DFT results

Sn₂Pb₃Si₃ [P3m1] was studied in PET-OMAD-S (machine-learned potential), where its V/N equals 28.6 Å³/atom.

Within GGA-PBEsol, LiFe₆SnGe₃ [R3m] (ε_biax = -0.8% in the (0001) plane) is found to have a strain along the (0001) plane normal of 0.589 %.

Within GGA-PBE, Hg₂Zn₂S₃Se [P3m1] is found to have a min. optical phonon freq. at Γ (imag. as negative) of 23.30 cm^-1.

TaRu [P4/mmm] was studied in GGA-PBE, where its V/N equals 16.0 Å³/atom. Experiment gives TaRu (P4/mmm) a volume of 15.37 Å³/atom (diffraction).

LuTa₃O₉ [P2₁/m] (ε_biax = -1.5% in the (100) plane) was studied in r²SCAN, where its V/N equals 12.0 Å³/atom.

Within PET-OMat-S (machine-learned potential), CrMoN₂ [P3̄m1] is found to have a formation enthalpy of -0.51 eV per atom.

SrCd₃O₄ [Pm3̄m] (lattice fixed to that of SrEu₃O₄) was studied in PET-OMat-S (machine-learned potential), where its bulk modulus B0 equals 56 GPa.

Within PBEsol+D3(BJ), barium (Ba) [P6/mmm] is found to have a density of states within about 0.4 eV of the Fermi energy of 1.540 states/eV per atom and an E − E_bcc of 161.1 meV per atom.

Within r²SCAN+rVV10, ScBi₂SbS₆ [R3m] is found to have a theoretical Eg of 0.95 eV.

BaPbZr₂O₆ [Pmm2] was studied in MACE-MPA-0 (machine-learned potential), where its min. optical phonon freq. at Γ (imag. as negative) equals 41.01 cm^-1.

Within SevenNet-l3i5 (machine-learned potential), Ru2P [P-62m] is found to have a V/N of 13.5 Å³/atom. Experimentally, Ru2P (Pnma) has a volume of 13.09 Å³/atom (diffraction).

zinc-blende indium phosphide was studied in r²SCAN, where its V/N equals 25.7 Å³/atom. When InP (F-43m) is measured, the volume is 25.27 Å³/atom (diffraction).

BaEuTi₂O₆ [I4̄2m] was studied in DFT-LDA (remark: doubtful), where its density of states within about 0.2 eV of the Fermi energy equals 0.567 states/eV per atom and its spin polarisation of the electronic states near the Fermi level equals 67.99 %.

FeVO₃F [Cmc2₁] was studied in r²SCAN, where its maximum local spin moment equals 4.040 μ_B.

Within GGA-PBEsol, M'-YTaO4 [P2/c] (at 10 GPa) is found to have a theoretical Eg of 3.93 eV. Measurements on YTaO4 (P2/c) find an optical gap of 5.1 eV (at an unstated temperature, from absorption and luminescence, on a powder).

LaYAl₂O₆ [I4̄2m] (ε_biax = +0.8% in the (001) plane) was studied in GGA-PBEsol (remark: doubtful), where its orientationally averaged effective hole mass (harmonic average) equals 1.129 mₑ.

ZrNbZn₂ [Amm2] was studied in PET-OMat-S (machine-learned potential), where its Hill shear modulus equals 37.79 GPa, its Young's modulus (Voigt–Reuss–Hill average) equals 101.7 GPa, its Poisson's ratio (Hill) equals 0.345, its polycrystalline longitudinal sound velocity equals 4.658 km/s, its vt (polycrystal) equals 2.263 km/s and its Debye temperature from elastic constants equals 290.4 K.

Within PBE+U, Ba₂SrNi₂O₅ [Immm] is found to have a net magnetization of 0.00 μB per atom.

Ta₂Nb₂WC₅ [R3̄m] (ε_biax = -1% in the (0001) plane) was studied in r²SCAN, where its V/N equals 11.0 Å³/atom.

Within GGA-PBE, B2 LaMg (ε_biax = -0.5% in the (110) plane) is found to have a V/N of 30.9 Å³/atom. In experiments on unstrained LaMg (Pm-3m), the volume is 31.05 Å³/atom (diffraction).

Within PBE+D4, mercuric oxide (HgO) [Imm2] is found to have a relative total energy (Pnma phase taken as zero) of 111.5 meV per atom.

Fe₄Ta₂O₉ [P3̄c1] (ε_biax = +1.5% in the (0001) plane) was studied in revPBE, where its density of states within about 0.4 eV of the Fermi energy equals 0.515 states/eV per atom, its spin polarisation of the electronic states near the Fermi level equals -100 % and its maximum local spin moment equals 3.616 μ_B.

SiO2 [Pna21] (+3.6% uniaxial strain along [001]) was studied in GGA-PBEsol (remark: doubtful), where its cell parameter along the b axis equals 7.026 Å.

Ga₅AlN₆ [P31m] was studied in GGA-PBE, where its theoretical minimum vertical band gap equals 2.090 eV.